Computed values

## Ti3Co4 [I4/mmm]
DFT (r2SCAN) results
volume: 13.2 Å³ per atom

## HgPbSe2 (mercury lead selenide) [P-4m2]
vdW-DF-cx results
remark: doubtful: the gap is so narrow that the bands may be crossed or inverted
calculated band gap: 0.08 eV

## MgVI4 (magnesium vanadium iodide) [P2/m]
r²SCAN+D3(BJ) results
remark: doubtful
hole mass (harmonic mean over directions): 2.467 m_e

## CsAgZnSe2 (cesium silver zinc selenide) [Cmme], fixed CsAuZnSe2 cell
DFT (r2SCAN) results
mean distance to the nearest neighbour: 2.723 Å
mean distance from the Ag site to its 2 nearest neighbours: 2.477 Å

## BeCu3Te4 (beryllium copper telluride) [P-43m]
DFT (PBEsol) results
energy of formation: -0.06 eV per atom

## TiGa4 [Im-3m]
DFT (r2SCAN) results
volume: 21.1 Å³ per atom

## CdMg3S3Te [R3m]
N12 results
elastic constant C13: 34.73 GPa
elastic constant C33: 87.98 GPa
elastic constant C44: 16.03 GPa
Poisson's ratio (Hill average): 0.344
longitudinal speed of sound in a polycrystal: 4.733 km/s
transverse speed of sound in a polycrystal: 2.309 km/s

## MoWS2Te2 [P-6m2]
rev-vdW-DF2 results
volume: 21.4 Å³ per atom

## Fe5Si (iron silicide) [P-3m1], ε_biax = +1% in the (0001) plane
WC results
volume: 10.9 Å³ per atom

## intermetallic SrMnSn [P4/nmm], pressure: 0.5 GPa
GAM results
volume: 29.3 Å³ per atom
expt.: SrMnSn (P4/nmm) at ambient pressure: volume = 27.89 Å³/atom (diffraction)

## TaTi3Se6Te2 [P-6m2], fixed TaMo3Se6Te2 cell
OFR2 results
density of states within about 0.4 eV of the Fermi level: 0.530 states/eV per atom

## BaLa2Nb2O9 (barium lanthanum niobium oxide) [I4/mmm]
HSE06+D3(BJ) results
calculated smallest direct gap: 2.887 eV
median energy of the optical transitions: 9.111 eV